Simulation summary

- wurtzite ZnO [P63mc]: CHGNet 0.3.0 (machine-learned potential) average volume per atom 12 Å³ per atom; vs observed: volume = 11.90 Å³/atom (293 K, diffraction)
- L12 Pd$_3$Sn, +1.5% biaxial strain in the (111) plane, other dimensions held: SG4 E$_{strain}$ 8.627 meV/atom, average in-plane stress (tensile positive) 5.676 GPa
- MgO [Pm-3n]: PET-OMAD-S (machine-learned potential) (remark: without LO-TO splitting) ω$_{max}$(Γ) 677 cm^-1; vs observed: MgO (rocksalt, Fm-3m): highest zone-centre phonon = 396 cm⁻¹ (single crystal, 300 K, infrared spectroscopic ellipsometry)
- ZnThBr6 [C2/m]: r2SCAN+D3(BJ) formation energy per atom -1.7 eV/atom
- ZrSeTe [F-43m]: PET-OMAD-S (machine-learned potential) bulk modulus K 34 GPa
- Ga$_2$AlP$_2$Sb [#44]: DFT (PBEsol) formation energy per atom -0.3 eV/atom
- La$_2$Zn$_2$PSbO$_2$ [#99], +3% uniaxial strain along [100], other dimensions held: GAM (remark: doubtful: the gap is so narrow that the bands may be crossed or inverted) theoretical E$_g$ (direct) 0.063 eV
- Ga$_3$Al$_2$AsSb$_4$ [#44], +1.5% uniaxial strain along [010], other dimensions held: DFT (r2SCAN) lowest optical phonon frequency at Γ (imaginary shown as negative) 49.03 cm^-1